DFT results

Formula  Symmetry  Theory  Calculated least direct gap [eV]  measured
KCu3S2  C2/m  hybrid DFT (HSE06)  1.64  band gap = 1.46 eV (powder, UV-vis absorption)